formula; space group; system; functional; result; expt.
rh-indium oxide; -; ε_biax = +1% in the (0001) plane; PBEsol; "lattice constant a 5.562 Å; c lattice constant 14.36 Å; mass density 7.188 g/cm^3; mean nearest-neighbor separation 2.138 Å; minimum distance from In to its nearest neighbors 2.138 Å; longest In–X distance (X = first-shell neighbor) 2.263 Å"; unstrained In2O3 (α, corundum, R-3c): a = 5.487, c = 14.51 Å, density 7.3115 g/cm³
InGa2Al3P6; Pm; -; PBEsol; "lattice constant a 5.511 Å; unit-cell edge length b 3.907 Å; c lattice constant 11.75 Å; mass density 3.422 g/cm^3; mean nearest-neighbor separation 2.374 Å; angle between the a and c axes of the conventional cell 90.02 degrees"; -
Ti3Co2NiSi3; Amm2; -3% uniaxial strain along [100]; PBEsol; "lattice constant a 3.558 Å; unit-cell edge length b 10.45 Å; c lattice constant 6.074 Å; mass density 5.951 g/cm^3; mean nearest-neighbor separation 2.389 Å; minimum distance from Ti to its nearest neighbors 2.527 Å"; -
ZnAu7; P2/m; -1.5% uniaxial strain parallel to [010]; PBEsol; "lattice constant a 4.970 Å; unit-cell edge length b 2.876 Å; c lattice constant 9.469 Å; mass density 18.04 g/cm^3; mean nearest-neighbor separation 2.804 Å; minimum distance from Zn to its nearest neighbors 2.741 Å"; -
SnIn3Ag3Sb; Pm; -; r2SCAN; "lattice constant a 5.666 Å; unit-cell edge length b 4.545 Å; c lattice constant 7.440 Å; mass density 7.875 g/cm^3; mean nearest-neighbor separation 2.831 Å; angle between the a and c axes of the conventional cell 90.73 degrees"; -
Ni2CoSi6; P-3m1; -; PBE; "lattice constant a 3.821 Å; c lattice constant 9.334 Å; mass density 4.853 g/cm^3; mean nearest-neighbor separation 2.315 Å"; -
Hf2N2S; P63/mmc; -; PBE; "lattice constant a 3.604 Å; c lattice constant 12.82 Å; mass density 9.602 g/cm^3; mean nearest-neighbor separation 2.264 Å"; -
VSmSb3; Pbcm; -; PBE; "lattice constant a 13.06 Å; unit-cell edge length b 6.279 Å; c lattice constant 6.035 Å"; -
Al2ScN3; P3m1; -; PBEsol; "lattice constant a 3.193 Å; c lattice constant 7.953 Å; mass density 3.333 g/cm^3; mean nearest-neighbor separation 1.925 Å"; -
Ti3Sn; Cmcm; -1% uniaxial strain along [010]; r2SCAN; "lattice constant a 5.759 Å; unit-cell edge length b 10.39 Å; c lattice constant 4.750 Å; mass density 6.127 g/cm^3; mean nearest-neighbor separation 2.831 Å; minimum distance from Ti to its nearest neighbors 2.791 Å"; "Ti3Sn (Cmcm): a = 5.87, b = 10.37, c = 4.76 Å (93 K, powder X-ray diffraction, on the paper's own axes); unstrained Ti3Sn (P63/mmc): density 6 g/cm³"
CuNa3Br4; P-43m; -; PBE; "lattice constant a 6.378 Å; mass density 2.893 g/cm^3; mean nearest-neighbor separation 2.638 Å"; -
RhCo3O6; Pc; -; PBE+U; "lattice constant a 5.404 Å; unit-cell edge length b 5.090 Å; c lattice constant 7.357 Å; angle between the a and c axes of the conventional cell 95.10 degrees"; -
IrRuGe; P4/nmm; -; PBEsol; "lattice constant a 3.813 Å; c lattice constant 6.065 Å; mass density 13.78 g/cm^3; mean nearest-neighbor separation 2.467 Å"; -
MoW; Cmmm; -; r2SCAN; "lattice constant a 3.162 Å; unit-cell edge length b 4.467 Å; c lattice constant 13.41 Å; mass density 14.72 g/cm^3; mean nearest-neighbor separation 2.733 Å"; -
W2NbTaS8; P1; ε_biax = -3% in the (100) plane; r²SCAN+D3(BJ); "lattice constant a 3.153 Å; unit-cell edge length b 5.476 Å; c lattice constant 12.70 Å; mass density 7.016 g/cm^3; mean nearest-neighbor separation 2.401 Å; minimum distance from Ta to its nearest neighbors 2.419 Å"; -
hafnium tetrachloride; P2/c; -; r²SCAN+D3(BJ); "lattice constant a 6.286 Å; unit-cell edge length b 7.317 Å; c lattice constant 6.168 Å; mass density 3.964 g/cm^3; mean nearest-neighbor separation 2.368 Å; angle between the a and c axes of the conventional cell 108.9 degrees"; a = 6.327, b = 7.377, c = 6.2 Å (diffraction, on the paper's own axes), density 3.9 g/cm³
Pt4S3Se3Te2; Pm; +3% uniaxial strain along [100]; PBE+D3(BJ); "lattice constant a 5.012 Å; unit-cell edge length b 3.749 Å; c lattice constant 13.01 Å; mass density 9.299 g/cm^3; mean nearest-neighbor separation 2.488 Å; minimum distance from Te to its nearest neighbors 2.637 Å"; -
CoCaNa2F7; Ima2; -; PBE+U; "lattice constant a 11.11 Å; unit-cell edge length b 7.579 Å; c lattice constant 7.864 Å"; -
In2NAs; R3m; ε_biax = -0.8% in the (0001) plane; PBE; "lattice constant a 3.906 Å; c lattice constant 39.96 Å; mass density 6.010 g/cm^3; mean nearest-neighbor separation 2.345 Å; minimum distance from As to its nearest neighbors 2.565 Å; longest As–X distance (X = first-shell neighbor) 2.700 Å"; -
Ti3Al5; Pmmm; -; PBEsol; "lattice constant a 3.888 Å; unit-cell edge length b 4.003 Å; c lattice constant 8.059 Å; mass density 3.688 g/cm^3; mean nearest-neighbor separation 2.744 Å; minimum distance from Al to its nearest neighbors 2.716 Å"; -
Al2YSi2; P-3m1; -; r2SCAN; "lattice constant a 4.179 Å; c lattice constant 6.608 Å; mass density 3.307 g/cm^3; mean nearest-neighbor separation 2.590 Å; minimum distance from Al to its nearest neighbors 2.495 Å; longest Al–X distance (X = first-shell neighbor) 2.514 Å"; a = 4.195, c = 6.581 Å (powder, X-ray diffraction)
CuO; P42/mmc; -3% biaxial strain in the (001) plane; PBE; "lattice constant a 2.857 Å; c lattice constant 5.287 Å; mass density 6.122 g/cm^3; mean nearest-neighbor separation 1.946 Å; minimum distance from Cu to its nearest neighbors 1.946 Å; longest Cu–X distance (X = first-shell neighbor) 1.946 Å"; unstrained CuO (C2/c): density 6.4 g/cm³ (293 to 298 K)
MnNaGe3O8; P-1; -; PBE+U; "lattice constant a 7.389 Å; unit-cell edge length b 7.605 Å; c lattice constant 8.079 Å"; -
TiNb3O8; C2/m; ε_biax = -3% in the (001) plane; PBE; "lattice constant a 9.423 Å; unit-cell edge length b 5.776 Å; c lattice constant 5.027 Å; mass density 5.519 g/cm^3; mean nearest-neighbor separation 2.012 Å; minimum distance from Ti to its nearest neighbors 2.004 Å"; -